First-principles data

Al₄Ni₃ [No. 12], +1% uniaxial strain along [010]; DFT (PBEsol); volume 14.1 Å³ per atom
Ba2HgZnO4 [P4/mmm], -1% biaxial strain in the (001) plane; MACE-MPA-0 (machine-learned potential); volume 19.1 Å³ per atom
TiZrO₄ [No. 51]; DFT (PBEsol); volume 12.8 Å³ per atom
GaN [No. 187], at 10 GPa; DFT (PBEsol); volume 9.5 Å³ per atom [experiment: GaN (P63mc) at ambient pressure: volume 11.52 Å³/atom (diffraction)]